{"compound": "face-centered cubic silver", "measured": "bulk modulus 103.6 GPa", "method": "revTPSS", "bulk modulus [GPa]": 124}
{"compound": "skutterudite rhodium triantimonide", "method": "PBE+D3", "shear modulus (isotropic average) [GPa]": 55.0, "isotropic Young's modulus [GPa]": 139, "ν (polycrystalline)": 0.263, "C11 [GPa]": 189, "C12 [GPa]": 52.2, "C13 [GPa]": 52.2}
{"compound": "orthorhombic Hg3Cs2S4", "space_group": "Ibam, orthorhombic", "method": "rev-vdW-DF2", "heat of formation [eV per atom]": -0.64}
{"compound": "cubic boron phosphide", "measured": "static permittivity 11", "method": "HSE06+D3", "static relative permittivity": 8.5}